[DFT (PBEsol)] BaZrO3 [Cmmm], on the lattice of PbZrO3: bulk modulus = 171 GPa
[PET-OMAD-S (machine-learned potential)] Ta2Nb2VN5 [C2/m, #12]: bulk modulus = 302 GPa
[DFT (PBE)] InSb [P63/mmc, #194]: bulk modulus = 46 GPa; vs experimental value: InSb (phase not stated): bulk modulus = 47.9 GPa (77.6 K, from single-crystal elastic constants)
[DFT (PBEsol)] NiNaF3 [Pm-3m, #221] (remark: doubtful): bulk modulus = 96 GPa
[DFT (PBE)] β-CoAl, at the lattice parameters of CoFe: bulk modulus = 185 GPa; vs experimental value: unstrained CoAl (Pm-3m): bulk modulus = 162 GPa
[MACE-MPA-0 (machine-learned potential)] BeCu3O4 [Cm, #8]: bulk modulus = 140 GPa
[PET-OMat-S (machine-learned potential)] CaMgB8 [Pmn21, #31]: bulk modulus = 149 GPa
[PET-MAD-S 1.6 (machine-learned potential)] InScAl2N4 [P3m1]: bulk modulus = 172 GPa
[DFT (PBEsol)] NbPtSi [F-43m, #216]: bulk modulus = 194 GPa
[optB88-vdW] SnGeSeTe [Pmn21]: bulk modulus = 23 GPa
[GFN1-xTB (tight binding)] TiN: bulk modulus = 237 GPa; vs experimental value: bulk modulus = 288 GPa (rock salt (B1))
[r2SCAN+rVV10] SrO2 [I4/mmm, #139]: bulk modulus = 92 GPa
[PET-OMat-S (machine-learned potential)] ZrTi5N6 [C2/m, #12]: bulk modulus = 259 GPa
[PET-OMat-S (machine-learned potential)] FeCoB2 [Imma, #74]: bulk modulus = 272 GPa
[DFT (PBE)] PtCd2 [Fm-3m]: bulk modulus = 81 GPa
[PET-MAD-S 1.6 (machine-learned potential)] ST12 Ge: bulk modulus = 56 GPa; vs experimental value: bulk modulus = 76 GPa (Ge-III, st12, pressure derivative fixed at 5, compression)
[DFT (PBEsol)] KMgScN2 [P-4m2, #115]: bulk modulus = 49 GPa
[DFT (PBE)] Al3P2As [P3m1, #156]: bulk modulus = 77 GPa
[MACE-MPA-0 (machine-learned potential)] L12 Pd3Pt [Pm-3m, #221], at the lattice parameters of Pd3Fe: bulk modulus = 222 GPa
[DFT (PBE)] NbAs [I41md]: bulk modulus = 163 GPa; vs experimental value: bulk modulus = 180 GPa (tetragonal, high-pressure XRD)
[PET-OMAD-S (machine-learned potential)] InBGaAl2As5 [R3m, #160]: bulk modulus = 69 GPa
[PET-OMat-S (machine-learned potential)] Sn2SSe3 [C2] (remark: doubtful: it relaxed to a cell whose proportions differ from the given one's by over 8%): bulk modulus = 9 GPa
[Stillinger-Weber (force field)] ZnHg2STe2 [P3m1]: bulk modulus = 51 GPa
[DFT (PBEsol)] SiC [C2/m]: bulk modulus = 199 GPa; vs experimental value: SiC (phase not stated): bulk modulus = 210 GPa (polycrystal, 298 K)